HISS predicts that an atomically thin sheet of HfSSe [C2/m] (2L) has an ionization energy of 6.77 eV. r2SCAN meta-GGA gives a neutral interstitial H atom (H(i)) in CrCo2Ga [P4/mmm] (32-atom cell, chemical potentials of the pure elements) a formation energy of 0.00 eV. DFT (PBEsol) gives a thin (010)-oriented layer of Pb3Sn2Se5 (thickness ≈ 9 Å, indexed as {100} in the underlying cubic cell) an electron affinity of 3.82 eV. SevenNet-0 (machine-learned potential) gives Nb4VGa3 [I4/mcm] a volume of 16.6 Å³/atom. r2SCAN meta-GGA gives ordered Ga0.8Al0.2As(010) [Cm] (8.1 Å slab) a surface energy of 0.74 J/m2. r2SCAN meta-GGA predicts that HgSe (mercury selenide) [Cmc21] has a shear modulus (Hill average) of 13.27 GPa, a Young's modulus (Hill average) of 36.55 GPa, a Poisson's ratio (Hill average) of 0.378, a longitudinal speed of sound in a polycrystal of 2.932 km/s, a transverse speed of sound in a polycrystal of 1.300 km/s and an elastic Debye temperature of 141.3 K. As measured, HgSe (F-43m) has a shear modulus of 14.8 GPa (isotropic average of measured elastic constants) and a Poisson's ratio of 0.361 (isotropic average of measured elastic constants). As measured, HgSe (zincblende, F-43m) has a Debye temperature of 151 K (from elastic constants, low-temperature limit). EAM (force field) predicts that CoNi3Al3 [Imm2] (remark: doubtful: it relaxed to a cell whose proportions differ from the given one's by over 8%) has a lowest optical phonon at the zone centre (negative if imaginary) of 58.93 cm⁻¹. MVS predicts that Zn2Al3 [P-3m1] has a density of states within about 0.4 eV of the Fermi level of 0.335 states/eV per atom. DFT (PBEsol) gives TlCuHfS3(110) [Cmcm] (10.6 Å slab) a surface energy of 0.58 J/m2. SevenNet-0 (machine-learned potential) gives Mn4LiCo7Si4 [Immm] (small pair separation) an interaction energy of the pair (negative for attraction) of 0.004 eV. DFT (PBEsol) gives Cs2AgCuO4 [Amm2] a shear modulus (Hill average) of 11.49 GPa, a Young's modulus (Hill average) of 30.70 GPa, a Poisson's ratio (Hill average) of 0.336, a longitudinal speed of sound in a polycrystal of 3.180 km/s and a transverse speed of sound in a polycrystal of 1.581 km/s. DFT (PBEsol) gives the (110) surface of TaNbCrRu [P4mm] (6.6 Å film) a surface energy of 3.00 J/m2. PET-OMat-S (machine-learned potential) gives Fe5Ni7 [Cmmm] a volume of 11.1 Å³/atom. PET-OMAD-S (machine-learned potential) gives Li2SiS3 [Cmc21] a formation energy of -1.08 eV/atom. BEEF-vdW predicts that neutral antisite Sc on the Ag sublattice (Sc(Ag)) in Sc2Pd2Ag [P4/mbm] (30-atom cell, chemical potentials of the pure elements) (remark: doubtful: it includes the strain energy of another functional's geometry) has a formation energy of -0.22 eV. HSEsol+SOC predicts that the (100) surface of Cs2GeF2Cl4 [I4/mmm] (10.5 Å film) has an ionization energy of 7.59 eV. r2SCAN meta-GGA gives La2Co3NiSi4 [C222] a density of states within about 0.4 eV of the Fermi level of 0.604 states/eV per atom, a spin polarisation near the Fermi level of 16.31 % and a largest spin moment on one atom of 1.208 μB. DFT (PBEsol) gives NbInS2(11-20) [P-6m2] (6.6 Å slab) a density of states within about 0.2 eV of the Fermi level of 0.397 states/eV per atom. DFT-LDA gives YNiAu [P21/c] a density of states within about 0.4 eV of the Fermi level of 0.662 states/eV per atom. r2SCAN meta-GGA gives a neutral Cd vacancy (V(Cd)) (site 3 of 3) in Cd3InAlO6 [R3m] (33 atoms per supercell) a mean outward shift of the defect site's first shell of neighbours of 0.045 Å and a largest shift of a host atom of 0.210 Å. DFT (PBEsol) predicts that a (11-20) film of NiCuAl3 (about 8 Å thick) has a density of states within about 0.2 eV of the Fermi level of 0.488 states/eV per atom. mBEEF gives neutral antisite Cu on the Zn sublattice (Cu(Zn)) in NiCuZnAl [P4mm] (32-atom cell, chemical potentials of the pure elements) (remark: doubtful: it includes the strain energy of another functional's geometry) a formation energy of 0.29 eV. r2SCAN meta-GGA gives a Si-on-Sb substitution (Si(Sb)) (next to 1 Au, 2 Pt and 1 Sb) in Pt3AuSb8 [R-3] (1-in-16 replacement) a substitution energy of 0.29 eV. DFT (PBEsol) predicts that N substituting for O (next to 1 Si) in SnGeSi2O8 [P-4] (1 in 16) has a substitution energy of 5.00 eV. r2SCAN meta-GGA gives neutral antisite Mg on the Cu sublattice (Mg(Cu)) in SrMgCu2 [P63/mmc] (32-atom cell, chemical potentials of the pure elements) a formation energy of 0.49 eV. HSE06 hybrid DFT predicts that BaSrZnAl(11-20) [R3m] (4.5 Å slab) has a density of states within about 0.2 eV of the Fermi level of 0.792 states/eV per atom. BLYP predicts that SrFeCoSi2 [I-4m2] has a density of states within about 0.2 eV of the Fermi level of 0.601 states/eV per atom. WC gives L10 NbIr(101) (11.4 Å slab) (remark: doubtful: it includes the strain energy of another functional's geometry) a surface energy of 2.47 J/m2. DFT-LDA predicts that an atomically thin sheet of GeI2 (germanium diiodide) [P-3m1] (1-layer) has an ionization energy of 5.85 eV. HSE06 hybrid DFT predicts that L21 MnCo2Sn has a density of states within about 0.4 eV of the Fermi level of 0.534 states/eV per atom, a spin polarisation near the Fermi level of -58.07 % and a largest spin moment on one atom of 4.102 μB. In the lab, MnCo2Sn (Fm-3m) shows an ordered moment of 4 μB (L2_1, for Mn). r2SCAN meta-GGA predicts that ordered Ba0.2Ca0.8Te [C2/m] has a hole mass (harmonic mean over directions) of 0.369 m_e. DFT (PBEsol) predicts that a neutral Cu vacancy (V(Cu)) (next to 5 Al, 2 Cu and 3 Pt) in Pt2Cu3Al4 [P2/m] (36 atoms per supercell) has a density of states within about 0.4 eV of the Fermi level of 0.367 states/eV per atom.